| crystal | space group | system | experiment | functional | result |
|---|---|---|---|---|---|
| SnGeO4 | P2_1/c | +3% equibiaxial strain in (001) | - | DFT (PBE) | longest Sn–neighbour distance in the first coordination sphere 2.124 Å; (001) out-of-plane strain -1.928 % |
| Zn4SSe3 | Pmm2 | - | - | rev-vdW-DF2 | calculated VBM–CBM gap 0.0 eV |
| tsumoite (BiTe) | - | -1.2% equibiaxial strain in (0001) | - | PBE+D3(BJ) | (0001) out-of-plane strain 1.349 % |
| Na4IrO4 | I4/m | - | - | PW91 | calculated VBM–CBM gap 0.4 eV |
| FePdCo2 | I4/mmm | (001) plane strained biaxially by +2.4%, remaining dimensions unchanged | - | WC | average DOS within approximately ±0.2 eV of the Fermi level 1.080 states/eV per atom; average Fermi velocity 3.023 10⁵ m/s; spin polarisation near the Fermi level -71.89 %; largest atomic spin magnetic moment 2.850 Bohr magnetons |
| cubic LaAlO3 | Pm-3m | +1.12% shear strain between [001] and [110] | unstrained LaAlO3 (R-3c): band gap 5.6 eV (single crystal, optical measurement) | HSE06@PBE | calculated lowest direct bandgap 5.268 eV |
| Ag5PS4 | Cmc2_1 | - | - | HSEsol | calculated VBM–CBM gap 1.7 eV |
| Nb2MoN3 | P-6m2 | [1-100] axis strained uniaxially by -1.5% | - | DFT (r2SCAN) | V/N 10 Å³ per atom |